First-principles data

Compound & Space group & System & lab value & Theory & Result \\
\hline
YTaO4 & I41/amd & - & - & DFT (r2SCAN) & incompressibility 138 GPa \\
Ba1 Bi1 F6 & P1 & - & - & GW (G₀W₀@HSE06) & theoretical E$_{g}$ 4.82 eV \\
Fe1 H3 O3 & P6$_{3}$ & - & - & DFT (r2SCAN) & largest atom-resolved magnetic moment 3.91 Bohr magnetons; magnetization 0.00 T; lowest energy among non-FM spin configurations, referenced to FM -201 meV per magnetic atom \\
Co1 F4 K1 & Pmm2 & - & - & hybrid DFT (HSE06) & atomic volume 15.0 Å³ per atom \\
Ag1 F6 K1 Pd1 & I$\bar{4}$ & - & - & DFT (r2SCAN) & atomic volume 14.8 Å³ per atom \\
F3 In1 & R$\bar{3}$c & - & volume = 15.19 Å³/atom (diffraction) & r2SCAN+U & atomic volume 14.8 Å³ per atom \\
LiMg2NiO4 & P4/mmm & - & - & r2SCAN+U & ρ 4.23 g/cm^3; ΔE vs. competing phases 100 meV atom⁻¹; density of states at the Fermi level 0.30 per eV per atom \\
Cs2 F6 Fe1 Tl1 & Fm$\bar{3}$m & - & - & r2SCAN+rVV10 & theoretical E$_{g}$ 2.08 eV \\
Eu1 Si2 & P6/mmm & - & - & DFT (r2SCAN) & formation energy per atom -0.53 eV/atom \\
Au1 Bi2 Tm6 & P$\bar{6}$2m & - & - & DFT (r2SCAN) & incompressibility 67 GPa \\
Sb1 Sm1 Zr1 & I4/mmm & - & - & DFT (r2SCAN) & atomic volume 26.3 Å³ per atom \\
TlMnTe2 & R3m & - & - & DFT (r2SCAN) & formation energy per atom -0.43 eV/atom \\
F6 K3 Y1 & Fm$\bar{3}$m & - & - & hybrid DFT (HSE06) & theoretical smallest direct gap 7.88 eV; ρ 2.62 g/cm^3; ΔE vs. competing phases 74 meV atom⁻¹ \\
Be3 Gd1 Sc2 Si3 & P$\bar{6}$m2 & - & - & DFT (r2SCAN) & magnetic moment 0.00 Bohr magnetons per atom \\
HfTaCo2 & Fm-3m & no spin & - & DFT (r2SCAN) & atomic volume 14.6 Å³ per atom \\
Ba1 In2 Sb2 & P6$_{3}$/mmc & - & - & r2SCAN+rVV10 & atomic volume 35.3 Å³ per atom \\
Ba3MoO6 & R-3 & - & - & hybrid DFT (HSE06) & theoretical E$_{g}$ 3.57 eV \\
Cs1 Li2 Mn1 O4 & R3m & - & - & r2SCAN+U & atomic volume 16.0 Å³ per atom \\
Ga6 Mn6 Sc1 & Amm2 & - & - & DFT (r2SCAN) & ρ 6.58 g/cm^3; ΔE vs. competing phases 41 meV atom⁻¹; cohesion energy 3.37 eV/atom; density of states at the Fermi level 0.29 per eV per atom \\
Br6 Mn1 Na1 Ru1 & P312 & - & - & r2SCAN+U+rVV10 & formation energy per atom -0.88 eV/atom \\
Li4 S4 Ti1 & P4$_{2}$/nmc & - & - & r2SCAN+rVV10 & atomic volume 19.8 Å³ per atom \\
Li2CaGeO4 & I-42m & - & - & DFT (r2SCAN) & ρ 3.65 g/cm^3 \\
Ge2Sb2Te2Se3 & P-3m1 & - & - & r2SCAN+D4 & formation energy per atom -0.17 eV/atom \\
Au3 Bi2 Na2 Rb1 & R$\bar{3}$m & - & - & r2SCAN+rVV10 & incompressibility 27 GPa \\